Simulation summary

With r2SCAN+D3(BJ), we obtain for Zn₂K₂RbCsO₄ (space group Amm2) a V/N of 22.2 Å3/atom.
With DFT-PBEsol, we obtain for Li₂BaSe₂ (space group I4/mmm) a V/N of 22.2 Å3/atom.
With r2SCAN+SOC, we obtain for TiHfN (space group Cmmm) a V/N of 13.8 Å3/atom.
With HSEsol+SOC, we obtain for Li₄K₄SeSTe₂ (space group I4mm) a V/N of 25.7 Å3/atom.
Calculations on Sr₆AsN (space group C2/m) with PET-MAD-S 1.6 (machine-learned potential) yield a V/N of 39.8 Å3/atom.
With hybrid DFT (HSE06), we obtain for CuInS₂ (space group P3m1) a V/N of 19.5 Å3/atom. Experimentally, CuInS2 (I-42d) has a volume of 21.22 Å³/atom (diffraction).
Calculations on LaSr₂Ba (space group P4/mmm) with PET-OMAD-S (machine-learned potential) (remark: doubtful: it relaxed to a cell whose proportions differ from the given one's by over 8%) yield a V/N of 47.1 Å3/atom.
With DFT (LDA), we obtain for Zn2CdS2Se (space group Cmc21) a V/N of 21.3 Å3/atom.
With r2SCAN+SOC, we obtain for RhTi₄ (space group R3̄m) a V/N of 15.9 Å3/atom.
Calculations on Cd₄MgSe₃S₂ (space group C2) with vdW-DF3-opt2 yield a V/N of 26.9 Å3/atom.
Calculations on BeHgMnSe3 (space group Imm2) with DFT-PBEsol (remark: not the ground state) yield a V/N of 22.9 Å3/atom.
With r2SCAN+SOC, we obtain for ScTe (space group P4/nmm) a V/N of 25.7 Å3/atom. Measurements on ScTe (P63/mmc) find a volume of 24.71 Å³/atom (293 K, diffraction).
With PET-OMat-S (machine-learned potential), we obtain for Heusler SnNi₂Zr a V/N of 15.6 Å3/atom. Experiment gives it a volume of 15.38 Å³/atom (diffraction).
Calculations on AlTaCd₂B₈ (space group P6/mmm) with AM05 yield a V/N of 9.9 Å3/atom.
With LAK, we obtain for NbHfN₂ (space group P3̄m1) a V/N of 11.5 Å3/atom.
Calculations on Ba₄N₃F (space group Pm3̄m) with DFT-PBEsol yield a V/N of 21.6 Å3/atom.